| Crystal | Symmetry | Case | expt. | Theory | Remark | Result |
|---|---|---|---|---|---|---|
| Ag1 Te2 Y1 | P-3m1 | - | - | DFT (r2SCAN) | - | me* 0.55 m_e |
| Ga1 Na1 O2 | Pna21 | (010) surface plane, 7.2 Å thick | - | BEEF-vdW | - | electron affinity (EA) 3.57 eV |
| wakefieldite (YVO4) | - | substitutional Au on the Y site (Au_{Y}), 1/6 substitution | - | DD-RSH-CAM | - | calculated highest occupied to lowest unoccupied eigenvalue gap 3.195 eV |
| Co5 Fe2 Ni2 Pd3 | C2/m | - | - | PET-OMat-S (machine-learned potential) | - | isotropic aggregate VS 2.752 km s⁻¹; θD from elastic constants 397.2 K |
| Cu1 S1 Sc1 Se1 | C2/m | (100) surface plane, 18.6 Å thick | - | DFT (LDA) | - | E_vac − E_VBM 4.90 eV |
| Cs2SnCl2At2 | I4/mmm | (100) surface, 13.9 Å film | - | DFT-PBEsol | - | surface energy γ 0.15 J/m² |
| Au1 Pt3 Zn4 | P4/mmm | (110) surface plane, 4.0 Å thick | - | r2SCAN+SOC | doubtful: it includes the strain energy of another functional's geometry | surface energy γ 1.57 J/m² |
| Ba1 Cu1 I1 O6 | P312 | substitutional S on the O site (S_{O}), 2.08% S doping | - | DFT (r2SCAN) | - | net spin magnetisation per cell 16 μ_B; largest local magnetic moment (spin contribution) 1.009 μ_B |
| CaMgGe | Pnma | (100) surface, 14.8 Å film | - | hybrid DFT (HSE06) | - | calculated minimum direct energy gap 0.525 eV |
| Ag1 Cu2 Ga1 Sc4 | R-3m | substitutional Li on the Ag site (Li_{Ag}), 1/4 substitution | - | MS-B86bl | - | DOS within ~0.4 eV of EF 0.756 states/eV per atom |
| As1 Be1 Ge1 P1 | Cc | neutral Ge on the As site (Ge_{As}), 40-atom supercell, elemental reference states | - | DFT-PBEsol | - | formation enthalpy 1.17 eV |
| Al1 Ga3 Se1 Te5 | Cm | (010) surface plane, 6.2 Å thick | - | DFT (r2SCAN) | - | E_vac − E_VBM 5.44 eV |
| Mg2Au4AgZn | P4/mmm | In substituting for Mg (14-fold site), 1 in 8 | - | DFT (LDA) | - | DOS within ~0.4 eV of EF 0.269 states/eV per atom |
| Ag2 Al2 Ba1 | I4/mmm | (100) surface plane, 8.9 Å thick | - | DFT (r2SCAN) | - | ⟨dNN⟩ 2.767 Å; film thickness (nucleus to nucleus) 6.682 Å; shortest interatomic distance 2.539 Å |
| As4 Cu1 Ge3 | Pmn21 | substitutional Ga on the As site (Ga_{As}) (site 1 of 3), 1/16 substitution | - | HISS | - | DOS within ~0.4 eV of EF 0.229 states/eV per atom |
| As3 Ga2 In1 | C2221 | (110) surface plane, 16.5 Å thick | - | DFT-PBEsol | - | surface energy γ 0.82 J/m² |
| Fe10Ga5Sn | Immm | - | - | DFT (r2SCAN) | - | DOS within ~0.4 eV of EF 0.568 states/eV per atom; spin polarisation near the Fermi level -42.94 %; largest local magnetic moment (spin contribution) 2.657 μ_B |
| Ag1 Pt1 Ru2 | R3m | (11-20) surface plane, 8.1 Å thick | - | DFT (r2SCAN) | - | work function Φ 4.57 eV |
| C4 N1 Zr5 | Immm | (010) surface plane, 9.3 Å thick | - | DFT (r2SCAN) | - | surface energy γ 1.70 J/m² |
| Bi1 In2 Pd4 Sb1 Zr4 | I-4 | - | - | DFT-PBEsol | - | enthalpy of formation -0.70 eV atom⁻¹ |
| Cd8 S3 Se1 Te4 | Pm | - | - | DFT (LDA) | doubtful: it includes the strain energy of another functional's geometry | enthalpy of formation -0.43 eV atom⁻¹ |
| BaNd2CoO5 | Immm | - | ordered moment = 3.08 μB (for Co, 1.5 K, neutron powder diffraction) | PBEsol+U | - | DOS within ~0.2 eV of EF 0.198 states/eV per atom; spin polarisation near the Fermi level -46.64 %; largest local magnetic moment (spin contribution) 2.856 μ_B |
| Ca1 Pb2 S2 Sn1 Te2 | P2/m | - | - | AM05 | doubtful: the gap is so narrow that the bands may be crossed or inverted | calculated band gap Eg 0.09 eV |
| F6 Fr1 Ru1 | R-3m | (11-20) surface plane, 4.1 Å thick | - | r2SCAN+SOC | doubtful: it includes the strain energy of another functional's geometry | surface energy γ 0.10 J/m² |
| Br6 Rb1 W1 | R-3m | - | - | PET-OMat-S (machine-learned potential) | - | atomic volume 36.8 Å³/atom |
| rock salt USb | - | (001) surface plane, 12.2 Å thick | - | DFT (r2SCAN) | doubtful: the run may have ended in a false, metastable or unconverged electronic or spin state | magnetic moment 1.47 Bohr magnetons per atom |
| Cu1 Ni1 Pt1 Ta1 | I-4m2 | (100) surface plane, 7.5 Å thick | - | DFT-PBEsol | - | work function Φ 4.95 eV |
| Ta3VN4 | P-6m2 | neutral O interstitial, 32-atom cell | - | DFT (r2SCAN) | - | greatest distance moved by any host atom 0.637 Å |
| Hf3Zn3N | Fd-3m | Sr substituting for Hf, 1 in 12 | - | r2SCAN+SOC | doubtful: it includes the strain energy of another functional's geometry | ΔE_sub 2.45 eV |
| Al3 Cu2 Ir1 | P4/mmm | - | - | DFT (r2SCAN) | - | lattice constant a 3.001 Å; cell length c 8.726 Å |
| Ca1 O6 Te1 Zn2 | R3 | - | - | PBEsol+D3(BJ) | - | hole eff. mass (directional harmonic avg.) 3.455 m_e |
| K2 O4 Pt1 Rb1 | I-4m2 | - | - | DFT-PBEsol | - | bulk modulus 38 GPa |